Simulation summary

HfPt₂S₄Se₂ (space group #164) / rVV10 / cell volume per atom 21.6 Å3/atom
hcp cadmium metal / r²SCAN / cell volume per atom 22.0 Å3/atom [lab value: volume 21.59 Å³/atom (diffraction)]
K4Na2PBi (space group P-6m2) / PBEsol / cell volume per atom 34.2 Å3/atom
ScNiGa₅ (space group #123) / MS1 / cell volume per atom 16.0 Å3/atom
LaMo₂Si₂C (space group #123), +2.4% uniaxial strain along [110] / vdW-DF-cx / cell volume per atom 16.3 Å3/atom
SrHfV₂O₈ (space group #164) / PET-MAD-S 1.6 (machine-learned potential) / cell volume per atom 15.6 Å3/atom
Mg₆Ti₂NbPb₃ (space group #12) / OFR2 / cell volume per atom 20.0 Å3/atom
SiGe (space group P3m1) / revTPSS / cell volume per atom 21.0 Å3/atom
Ti2MoC2Si (space group P3m1) / HSE03 / cell volume per atom 11.8 Å3/atom
Mg6TlGaN (space group F-43m) / PBEsol / cell volume per atom 18.4 Å3/atom
H₃F₂ (space group #1), at 6 GPa / HSE06+D3(BJ) / cell volume per atom 7.6 Å3/atom
TaNiSi (space group C2/m) / HSE03 / cell volume per atom 13.3 Å3/atom